Formula	Space group	System	experiment	Method	Remark	Result
tetragonal Ba₂Te₃	I4₁md	-	-	MACE-MPA-0 (machine-learned potential)	-	volume 40.3 Å3/atom
hexagonal tungsten mononitride (WN)	P6₃/mmc	-	WN (phase not stated): density 15940 kg/m³, or 15.94 g/cm³	GGA-PBEsol	-	ρ_calc 16.39 g cm⁻³; mean nearest-neighbour distance 2.162 Å; cell parameter a 2.835 Å; length of lattice vector c 11.51 Å; ⟨d_NN⟩ (W site, 6-fold coordination) 2.180 Å
orthorhombic Au₄PdIn₂Sn	Pmm2	-	-	revPBE	doubtful: the k-mesh, or the interpolation on it, may be too coarse	average DOS within approximately ±0.2 eV of the Fermi level 0.316 states/eV per atom
rhombohedral Li₇Au₂N₃	R-3m	-	-	PBE+D3	doubtful: the gap is so narrow that the bands may be inverted	average electron effective mass 0.16 mₑ
Ga4AlP5	I-4	-	-	HSE06@PBE	-	calculated band gap 2.29 eV
hexagonal Zr₃Al₃C₅	P6₃/mmc	+3% strain along [0001], no Poisson relaxation	unstrained Zr3Al3C5 (P63/mmc): band gap 0 eV (metallic, no gap)	GGA-PBEsol	-	calculated band gap 0.00 eV
Sc2HfSiO7	Cm	-	-	SevenNet-l3i5 (machine-learned potential)	-	ΔH_f -3.29 eV/atom
tetragonal YZn₄Al₈	I4/mmm	-	-	PET-OMat-S (machine-learned potential)	-	lowest optical phonon frequency at Γ (imaginary shown as negative) 38.26 cm^-1
alpha-iron	-	-	volume 11.84 Å³/atom (diffraction)	r2SCAN meta-GGA	-	volume 11.8 Å3/atom
Si2GeO6	C222	+1.6% uniaxial strain along [100]	-	LAK	-	calculated minimum direct band gap 5.299 eV
rhombohedral GeSi₇C₈	R3m	-	-	GGA-PBE	-	m_h* (harmonic average over directions) 0.613 mₑ
TiSi	Cmmm	started as Cmmm	-	GGA-PBE	-	volume 14.6 Å3/atom
orthorhombic InGaAl₂Sb₄	Pmm2	-	-	GGA-PBEsol	-	bulk modulus B_0 50 GPa
tetragonal copper (Cu)	I4/mmm	-	Cu (Fm-3m): volume 11.81 Å³/atom (diffraction)	r2SCAN meta-GGA	-	volume 11.5 Å3/atom
spinel cadmium aluminum selenide	-	-	-	PET-OMat-S (machine-learned potential)	-	arithmetic mean of the Voigt and Reuss shear moduli 25.70 GPa; Young's modulus (Voigt–Reuss–Hill average) 68.02 GPa; C11 80.28 GPa; C12 56.06 GPa; C44 42.31 GPa; Hill-averaged Poisson ratio 0.323
Li	Fm-3m	+2% biaxial strain in the (111) plane	unstrained Li (phase not stated): band gap 0 eV (a metal, no gap)	GGA-PBEsol	-	calculated band gap 0.00 eV
chalcopyrite copper gallium sulfide	-	-	-	GGA-PBEsol	-	ΔH_f -0.62 eV/atom
orthorhombic InGaPSb	Pmm2	-	-	rev-vdW-DF2	-	volume 28.2 Å3/atom
monoclinic PtPdSe₂S₂	P2₁/c	(001)-plane biaxial strain: +0.8%	-	GGA-PBEsol	-	cell parameter a 5.715 Å; b lattice parameter 8.062 Å; length of lattice vector c 5.522 Å; ρ_calc 6.835 g cm⁻³; mean nearest-neighbour distance 2.288 Å; smallest first-neighbour distance of palladium 2.339 Å
trigonal Hf₂ZrO₆	P-3m1	-	-	LDA (VWN)	-	m_h* (harmonic average over directions) 0.714 mₑ
monoclinic Sc₂AlGaO₆	Cm	-	-	GGA-PBEsol	-	ΔH_f -2.97 eV/atom
w-boron nitride	P6₃mc	(10-10)-plane biaxial strain: -0.8%	unstrained BN (hexagonal, P63/mmc): static permittivity 4.1 (ceramic)	r²SCAN+D3(BJ)-ATM	-	low-frequency dielectric constant 6.7
cubic CuNi₂O₄	Fd-3m	-	-	AM05	doubtful	average DOS within approximately ±0.4 eV of the Fermi level 0.580 states/eV per atom
orthorhombic AuMn₂VO₄	Pmmm	-	-	r2SCAN meta-GGA	-	average DOS within approximately ±0.2 eV of the Fermi level 0.344 states/eV per atom; near-E_F spin polarization 58.10 %; highest spin moment of any atom 4.472 μB